{"formula": "RbFeF6", "sg": "R-3m", "xc": "r2SCAN", "remark": "without LO-TO splitting", "highest-frequency Γ mode without LO–TO splitting [1/cm]": 682}
{"formula": "Sr3Al2As4", "sg": "C2/c, monoclinic", "case": "at 0.5 GPa", "xc": "HSE06", "calculated energy gap [eV]": 1.78}
{"formula": "Sr3As2", "sg": "P-3m1, trigonal", "xc": "r²SCAN0", "remark": "doubtful: it relaxed to a cell whose proportions differ from the given one's by over 8%", "calculated energy gap [eV]": 2.55}
{"formula": "ScTiFe4", "sg": "F-43m, cubic", "xc": "LDA (VWN)", "remark": "doubtful", "near-Fermi-level density of states (DOS, window half-width ≈ 0.4 eV) [states/eV per atom]": 0.940, "degree of spin polarisation around EF [%]": -0.13, "highest spin moment of any atom [μB]": 1.793}
{"formula": "TaNbCuAl3", "sg": "R3m, rhombohedral", "case": "+2% uniaxial deformation along [1-100], cell otherwise fixed", "xc": "r2SCAN", "remark": "without LO-TO splitting", "highest-frequency Γ mode without LO–TO splitting [1/cm]": 529}
{"formula": "Cu3Au-type VPt3", "case": "uniaxial strain ε = -1% along [111]", "xc": "r²SCAN+SOC", "near-Fermi-level density of states (DOS, window half-width ≈ 0.2 eV) [states/eV per atom]": 0.931, "highest spin moment of any atom [μB]": 1.674, "largest magnitude of the atomic orbital moment μL [μB]": 0.046, "experimental value": "unstrained VPt3 (phase not stated): ordered moment 1 μB (for V, 1.7 K, atomically ordered)"}
{"formula": "CaMgAsCl", "sg": "R-3m, rhombohedral", "case": "at 3 GPa", "xc": "r²SCAN+D3(BJ)", "lowest zone-center optical phonon frequency (negative if imaginary) [1/cm]": 89.56}
{"formula": "In3GaAs3Sb", "sg": "Pmm2, orthorhombic", "case": "using the In3GaP3Sb cell parameters", "xc": "r2SCAN", "average nearest-neighbor distance [Å]": 2.522, "avg. NN distance at the As site (4 neighbors) [Å]": 2.536}
{"formula": "Hf2TiTe6", "sg": "P-3m1", "case": "-2% biaxial strain in the (0001) plane", "xc": "HSE12s+SOC", "near-Fermi-level density of states (DOS, window half-width ≈ 0.2 eV) [states/eV per atom]": 0.242}
{"formula": "Lu2Sn2O7", "sg": "C2/m, monoclinic", "xc": "PBEsol", "calculated minimum vertical band gap [eV]": 2.626}
{"formula": "ScBiSe3", "sg": "P2_1/m, monoclinic", "xc": "PBEsol", "remark": "doubtful", "relative permittivity εr (electronic contribution, averaged over directions)": 12.02, "average lattice thermal conductivity at 300 K [W/m-K]": 1.888, "κl,avg (300 K, no isotope scattering) [W/m-K]": 1.895, "mean long-wavelength refractive index": 3.466}
{"formula": "Cd4Hg2S4TeSe", "sg": "P1, triclinic", "xc": "PET-MAD-S 1.6 (machine-learned potential)", "bulk modulus [GPa]": 51}
{"formula": "MgLu2O4", "sg": "Fd-3m, cubic", "xc": "HSE06+BSE", "n at 589 nm including e–h interaction": 1.940}
{"formula": "ε-In2S3", "case": "(11-20) in-plane biaxial strain of -2%", "xc": "r2SCAN", "E_strained − E_unstrained [meV atom⁻¹]": 6.816, "average in-plane stress (tensile positive) [GPa]": -2.511}
{"formula": "In2Ga2AlP5", "sg": "Imm2, orthorhombic", "xc": "GW (G0W0 from HSE06)", "calculated energy gap [eV]": 2.18}
{"formula": "2H-Si0.5Ge0.5", "xc": "mBEEF", "calculated energy gap [eV]": 0.96, "experimental value": "Si0.5Ge0.5 (alloy, amorphous): optical gap 1.45 eV (film, hydrogenated a-Si,Ge:H, about 50 at.% Ge, glow discharge, Tauc plot)"}
{"formula": "NaKInGaF6", "sg": "F-43m, cubic", "xc": "PBEsol", "conduction-band effective mass [mₑ]": 0.70}
{"formula": "Li3TaO4", "sg": "C2/m, monoclinic", "case": "(001) in-plane biaxial strain of -2%", "xc": "DSH", "calculated energy gap [eV]": 5.28, "experimental value": "unstrained Li3TaO4 (alloy, Fm-3m): band gap 4.65 eV"}
{"formula": "MoF2Cl2", "sg": "P2/c", "case": "at 4.5 GPa", "xc": "rVV10", "lowest zone-center optical phonon frequency (negative if imaginary) [1/cm]": 82.97}
{"formula": "CuGe2P3", "sg": "Imm2", "xc": "r2SCAN", "lowest zone-center optical phonon frequency (negative if imaginary) [1/cm]": 87.95, "average lattice thermal conductivity at 300 K [W/m-K]": 39.89, "κl,avg (300 K, no isotope scattering) [W/m-K]": 43.24, "experimental value": "CuGe2P3 (phase not stated): thermal conductivity 3.76 W/(m K) (300 K)"}
{"formula": "Ga5N3P2", "sg": "R3m, rhombohedral", "xc": "r2SCAN", "lowest zone-center optical phonon frequency (negative if imaginary) [1/cm]": 66.22}
{"formula": "TaNbPt2", "sg": "C2/m", "xc": "HSE06", "remark": "without LO-TO splitting", "highest-frequency Γ mode without LO–TO splitting [1/cm]": 232}
{"formula": "La3Bi6Sb2As", "sg": "C2/m", "xc": "PBEsol", "formation energy from the elements [eV per atom]": -0.62}
{"formula": "Mg2CdZn2Se5", "sg": "R3m, rhombohedral", "xc": "HSE06", "calculated minimum vertical band gap [eV]": 2.275}
{"formula": "Mg4Bi2O", "sg": "I4/mmm, tetragonal", "xc": "r²SCANh", "volume [Å3/atom]": 20.1}
{"formula": "BaSiF6", "sg": "Fm-3m, cubic", "case": "(001) in-plane biaxial strain of +4.5%", "xc": "r2SCAN", "remark": "without LO-TO splitting", "highest-frequency Γ mode without LO–TO splitting [1/cm]": 702}
{"formula": "TiGeO4", "sg": "Cmmm, orthorhombic", "case": "uniaxial strain ε = +1.5% along [001]", "xc": "GLLB-SC", "calculated energy gap [eV]": 3.09}
{"formula": "HgZn3Se2Te2", "sg": "R3m, rhombohedral", "xc": "HSE06", "calculated energy gap [eV]": 0.47}
{"formula": "MnGaGe", "sg": "P4/nmm, tetragonal", "xc": "PBEsol", "magnetic moment per atom [μB per atom]": 0.57, "experimental value": "saturation moment per atom 0.5533 μB (4.2 K, saturation magnetization)"}
{"formula": "Ag2LiGaF6", "sg": "Fm-3m, cubic", "xc": "r2SCAN", "lowest zone-center optical phonon frequency (negative if imaginary) [1/cm]": -98.93, "relative permittivity εr (electronic contribution, averaged over directions)": 2.704, "mean long-wavelength refractive index": 1.644, "linear birefringence (e-ray index minus o-ray index)": 0.000}
{"formula": "BaIrNiZn", "sg": "R3m, rhombohedral", "xc": "MACE-MPA-0 (machine-learned potential)", "volume [Å3/atom]": 22.5}
{"formula": "TiCoPdGa", "sg": "I-4m2, tetragonal", "case": "at 4 GPa", "xc": "r2SCAN", "lowest zone-center optical phonon frequency (negative if imaginary) [1/cm]": 138.2}